Formula & Symmetry & System & Theory & Remark & Result & observed \\
\hline
KSbS$_2$ & P$\bar{3}$m1 & - & PET-OMAD-S+D3(BJ) (machine-learned potential) & without LO-TO splitting & top optical phonon 262 cm⁻¹ & - \\
La$_6$IrO$_{12}$ & R$\bar{3}$ & - & MACE-MPA-0+D3(BJ) (machine-learned potential) & without LO-TO splitting & top optical phonon 585 cm⁻¹ & - \\
In$_6$WO$_{12}$ & R$\bar{3}$ & - & DFT-HSE06 & - & energy of formation -1.72 eV per atom & - \\
Cs$_3$F$_2$Br & P$\bar{3}$m1 & -1.5% isotropic strain within the (10$\bar{1}$0) plane & HSE06+BSE & - & binding energy of the lowest direct exciton 0.810 eV; energy of the lowest bright exciton 4.665 eV; refractive index at 589 nm with excitons 1.709 & - \\
OsRuP4 & P2/m & on the lattice of OsRuAs4 & DFT-HSE06 & - & calculated smallest direct gap 1.597 eV & - \\
MgZr$_2$Sn & P4/mmm & - & PET-MAD-S 1.6 (machine-learned potential) & - & energy of formation -0.37 eV per atom & - \\
Mo$_3$Ag & Immm & - & MACE-MPA-0 (machine-learned potential) & - & shear modulus (Hill average) 57.03 GPa; Young's modulus (Hill average) 154.8 GPa; Poisson's ratio (Hill average) 0.357; longitudinal speed of sound in a polycrystal 5.044 km/s; transverse speed of sound in a polycrystal 2.375 km/s; elastic Debye temperature 314.2 K & - \\
BaZnO$_2$ & Cmcm & at a pressure of 5 GPa & DFT-r2SCAN & - & volume 14.8 Å³ per atom & BaZnO2 (P3121) at ambient pressure: volume = 17.00 Å³/atom (diffraction) \\
Ba$_2$SrH$_3$O$_3$Br$_3$ & R3 & - & HSE06+BSE & - & refractive index at 589 nm with excitons 1.917 & - \\
Hf$_4$AsGeN$_2$ & P$\bar{6}$m2 & - & LAK & - & density of states within about 0.2 eV of the Fermi level 0.260 states/eV per atom & - \\
LaP$_2$O$_4$I & P4/mmm & - & LAK & - & density of states within about 0.2 eV of the Fermi level 0.276 states/eV per atom & - \\
Li$_2$BaGeO$_4$ & I$\bar{4}$2m & - & SevenNet-l3i5 (machine-learned potential) & - & volume 13.5 Å³ per atom & - \\